{"compound": "monoclinic GeZr2O6", "space_group": "C2, No. 5", "method": "DFT (PBE)", "Debye characteristic temperature from elastic data [K]": 222.8}
{"compound": "Ti4Nb2CN5", "space_group": "P-3m1", "method": "DFT (PBEsol)", "heat of formation [eV/atom]": -1.52}
{"compound": "SiGe3N4O2", "space_group": "P1", "system": "-0.8% uniaxial strain along [010]", "method": "DFT (PBE)", "electron effective mass [m_0]": 0.37}
{"compound": "cubic CrMn2Sn", "space_group": "Fm-3m, No. 225", "method": "PET-OMat-S (machine-learned potential)", "lowest zone-centre optic mode frequency (negative when imaginary) [1/cm]": 119.3}
{"compound": "tetragonal CaSrZrSnO6", "space_group": "P4/mmm, No. 123", "method": "DFT (PBEsol)", "electron effective mass [m_0]": 0.37}
{"compound": "orthorhombic Ba2Co5Si4", "space_group": "Cmce, No. 64", "method": "DFT (PBE)", "largest local spin magnetic moment μ_spin [μB]": 0.000}
{"compound": "Ru2NiSi6", "space_group": "P-3m1", "method": "DFT-LDA", "heat of formation [eV/atom]": -0.39}
{"compound": "InGaN2", "space_group": "Pmn21", "system": "+1% uniaxial strain along [010]", "method": "DFT (PBE)", "d_max from Ga to its first coordination shell [Å]": 2.025, "average strain perpendicular to the loading direction [%]": -0.288}
{"compound": "InGa3Se3S", "space_group": "P3m1", "system": "+1.5% uniaxial strain along [0001], other dimensions held", "method": "PBE+D3(BJ)", "mean nearest-neighbor separation [Å]": 2.484, "smallest first-neighbour distance of gallium [Å]": 2.450, "d_max from Ga to its first coordination shell [Å]": 2.630}
{"compound": "α-quartz SiO2", "method": "BKS (force field)", "volume [Å^3/atom]": 12.7, "expt.": "volume 12.55 Å³/atom (diffraction)"}
{"compound": "NiTa2S4", "system": "two-dimensional (2D) nanosheet", "method": "revPBE", "average DOS within approximately ±0.2 eV of the Fermi level [states/eV per atom]": 0.529}
{"compound": "trigonal Hf2TiS3Se3", "space_group": "P3m1, No. 156", "system": "biaxial ε∥ = +1.2%, (0001) plane", "method": "PET-OMAD-S+D3(BJ) (machine-learned potential)", "volume [Å^3/atom]": 20.6}
{"compound": "BAlN2", "space_group": "Cm", "method": "DFT (PBE)", "remark": "doubtful: it includes the strain energy of another functional's geometry", "heat of formation [eV/atom]": -0.95}
{"compound": "tetragonal CaSrHf2O6", "space_group": "P4/mmm, No. 123", "method": "DFT (PBEsol)", "volume [Å^3/atom]": 13.6}
{"compound": "monoclinic Ru2PdNiSi4", "space_group": "Pm, No. 6", "method": "MACE-MPA-0 (machine-learned potential)", "shear modulus (VRH average) [GPa]": 87.24, "modulus of elasticity (Hill average) [GPa]": 223.9, "Poisson's ratio from the Hill-averaged bulk and shear moduli": 0.283, "vL (polycrystal) [km s⁻¹]": 6.294, "polycrystalline transverse sound velocity [km s⁻¹]": 3.462, "Debye characteristic temperature from elastic data [K]": 480.4}
{"compound": "WMo2Si6", "space_group": "C222", "system": "-4.5% uniaxial strain along [010]", "method": "DFT (PBEsol)", "energy relative to the unstrained structure [meV atom⁻¹]": 39.30, "applied uniaxial stress (σ > 0 for tension) [GPa]": -22.19}
{"compound": "L12 Pt3Ag", "space_group": "Pm-3m", "method": "PW91", "remark": "doubtful", "average Fermi velocity [10⁵ m/s]": 3.773}
{"compound": "ZrOS", "space_group": "P213", "method": "DFT (PBE)", "calculated electronic band gap [eV]": 2.38}
{"compound": "hcp Al", "space_group": "P63/mmc, No. 194", "method": "rSCAN", "volume [Å^3/atom]": 16.1, "expt.": "Al (Fm-3m): volume 16.41 Å³/atom (diffraction)"}
{"compound": "CdHgZn2S4", "space_group": "P3m1", "system": "P3m1 order with 40% unlike pairs", "method": "Stillinger-Weber (force field)", "E_rel (reference: P3m1 ordering, 20% unlike pairs) [meV atom⁻¹]": 0.040}
{"compound": "CSi3", "space_group": "P3m1", "system": "+5.4% shear strain between [0001] and [1-100]", "method": "DFT (PBE)", "average DOS within approximately ±0.2 eV of the Fermi level [states/eV per atom]": 0.247, "average Fermi velocity [10⁵ m/s]": 5.632}
{"compound": "orthorhombic-II HfO2", "system": "biaxial ε∥ = +2%, (010) plane", "method": "DFT (PBE)", "d_max from Hf to its first coordination shell [Å]": 2.262, "out-of-plane strain normal to (010) [%]": -1.531}
{"compound": "tetragonal Fe5Co2MnNi2", "space_group": "P4/mmm, No. 123", "method": "CHGNet 0.3.0 (machine-learned potential)", "volume [Å^3/atom]": 11.3}
{"compound": "cubic perovskite SrCoO3", "system": "biaxial ε∥ = -3%, (001) plane", "method": "DFT (PBEsol)", "volume [Å^3/atom]": 10.5, "expt.": "unstrained SrCoO3 (Pm-3m): volume 11.23 Å³/atom (diffraction)"}
{"compound": "tetragonal Ba2HgCuO4", "space_group": "P4/mmm, No. 123", "method": "DFT (PBEsol)", "a [Å]": 3.871, "unit-cell parameter c [Å]": 9.626, "crystal density [g/cm^3]": 6.938, "mean nearest-neighbor separation [Å]": 2.150, "smallest first-neighbour distance of mercury [Å]": 1.992, "d_max from Hg to its first coordination shell [Å]": 1.992, "expt.": "a = 3.85, c = 9.5 Å"}
{"compound": "cubic Laves phase NbCo2", "system": "biaxial ε∥ = -1%, (001) plane", "method": "PET-MAD-S 1.6 (machine-learned potential)", "volume [Å^3/atom]": 12.2, "expt.": "unstrained NbCo2 (Fd-3m): volume 12.95 Å³/atom (diffraction)"}
{"compound": "monoclinic Sc4BN5", "space_group": "C2/m, No. 12", "method": "DFT (PBEsol)", "remark": "doubtful: the gap is so narrow that the bands may be crossed or inverted", "calculated electronic band gap [eV]": 0.04}
{"compound": "K2Te", "space_group": "Fm-3m", "method": "r2SCAN meta-GGA", "remark": "doubtful", "hole effective mass mh* harmonically averaged over directions [m_0]": 2.843}
{"compound": "monoclinic TaNbO5", "space_group": "Pm, No. 6", "method": "HSE06@PBE", "calculated electronic band gap [eV]": 3.64}
{"compound": "orthorhombic CrCTe", "space_group": "Cmc21, No. 36", "system": "with the lattice vectors of MoCTe", "method": "PBE+D3(BJ)", "calculated electronic band gap [eV]": 0.00}
{"compound": "monoclinic MoSi3C4", "space_group": "Cm, No. 8", "method": "MACE-MPA-0 (machine-learned potential)", "remark": "without LO-TO splitting", "highest optical phonon frequency at Γ [1/cm]": 788}
{"compound": "cubic Rb2NaSbCl6", "space_group": "Fm-3m, No. 225", "system": "with the lattice vectors of Rb2CuSbCl6", "method": "optB88-vdW", "calculated direct gap Eg,dir [eV]": 3.316}